Simulation summary

rVV10 predicts that SnSi4C5 in I-4m2 has a computed widest gap near the Fermi level of 1.287 eV and a computed gap between filled and empty levels of 1.287 eV.
r²SCAN gives a neutral tellurium-on-selenium antisite defect (Te_Se) in a sheet of ScSbSeTe2 (35-atom supercell) a computed widest gap near the Fermi level of 1.238 eV and a computed gap between filled and empty levels of 1.238 eV.
LAK predicts that In substituting for Ga in GaAl2N3 in Cmc21 (1 in 4) (remark: doubtful) has a computed widest gap near the Fermi level of 3.428 eV. In the lab, GaAl2N3 (alloy, P63mc) shows a band gap of 4.87 eV (film, optical transmittance and reflectance).
HSE03 gives SnGe2Si3N8 in Pm a computed widest gap near the Fermi level of 3.533 eV and a computed gap between filled and empty levels of 3.533 eV.
r²SCAN+rVV10 gives substitutional sulfur on the nitrogen site (S_N) (site 5 of 8) in GeSi2N4 in Pm (with 6.25% sulfur) a computed widest gap near the Fermi level of 2.465 eV and a computed gap between filled and empty levels of 0.000 eV.
HSE06 gives substitutional gallium on the tin site (Ga_Sn) (site 1 of 2) in Sn3N4 in P31c (1 of 12 replaced) (remark: doubtful) a computed widest gap near the Fermi level of 1.026 eV and a net spin moment of the cell of 1 μB. When undoped Sn3N4 (γ, spinel, Fd-3m) is measured, the band gap is 1.6 eV (direct, approximate).
HSE06@PBE gives a neutral F vacancy (site 1 of 3) in RbKMg2F6 in P4/mmm (30-atom cell) a computed widest gap near the Fermi level of 6.402 eV, a computed gap between filled and empty levels of 1.416 eV, a net spin moment of the cell of 1 μB and a largest spin moment on one atom of 0.040 μB.
HSEsol predicts that a neutral oxygen vacancy (V_O) (5-fold site) in K3NbO8 in I-42m (24-atom supercell) has a computed widest gap near the Fermi level of 4.412 eV and a computed gap between filled and empty levels of 4.412 eV.
PBE predicts that Cu2ZnSnSSe3 in Cm has a computed widest gap near the Fermi level of 0.201 eV and a computed gap between filled and empty levels of 0.022 eV. In the lab, Cu2ZnSn(S0.25Se0.75)4 (alloy, kesterite, I-4) shows an optical gap of 1.1 eV (film, solar cell absorber, S/(S+Se) ratio by EDS, external quantum efficiency).
PBEsol gives HgZnSiS4 in I-4 a computed widest gap near the Fermi level of 1.621 eV and a computed gap between filled and empty levels of 1.621 eV.
PBEsol gives SnSiC2 in P3m1 a computed widest gap near the Fermi level of 0.675 eV and a computed gap between filled and empty levels of 0.675 eV.
RPBE gives substitutional nitrogen on the oxygen site (N_O) (next to 1 Ge, 1 Si and 1 Ti) in SnGeTiSiO8 in Imm2 (1 of 24 replaced) a computed widest gap near the Fermi level of 1.188 eV and a computed gap between filled and empty levels of 1.188 eV.